{"compound": "trigonal CsHgBr₃", "space_group": "P3₁21", "experimental value": "CsHgBr3 (trigonal noncentrosymmetric, P32): band gap = 3.0 eV (powder, UV-vis diffuse reflectance)", "method": "HSE06", "theoretical band-gap energy [eV]": 2.08}
{"compound": "cubic KNa₂CrF₆", "space_group": "Fm-3m", "method": "r²SCAN+U", "density [g cm⁻³]": 2.59}
{"compound": "Cs2Hg6S7", "space_group": "P42nm", "experimental value": "density = 6.94 g/cm³ (tetragonal, calculated from X-ray cell)", "method": "r²SCAN+rVV10", "density [g cm⁻³]": 6.87, "energy of cohesion [eV per atom]": 2.38}
{"compound": "hexagonal Tl₂LaF₅", "space_group": "P6₃/mmc", "method": "PBE", "volume [Å^3/atom]": 21.2}
{"compound": "rhombohedral Ba₂NiAsO₆", "space_group": "R-3m", "method": "r²SCAN+U", "density [g cm⁻³]": 6.43}
{"compound": "monoclinic HgSi₂F₆", "space_group": "P2₁/c", "method": "r²SCAN+D4", "density [g cm⁻³]": 4.22, "energy relative to the most stable decomposition products [meV atom⁻¹]": 95}
{"compound": "triclinic TiCl₃", "space_group": "P-1", "method": "rev-vdW-DF2", "theoretical band-gap energy [eV]": 0.11}
{"compound": "rhombohedral KAlH₃", "space_group": "R-3m", "method": "r2SCAN", "heat of formation [eV per atom]": -0.20}